Simulation summary

Hf3MoC4 (R-3m) | DFT-r2SCAN | volume per atom 11.9 A^3/atom
wurtzite ZnTe (P63mc) | r2SCAN+rVV10 | volume per atom 28.1 A^3/atom; vs observed: volume = 27.59 Å³/atom (diffraction)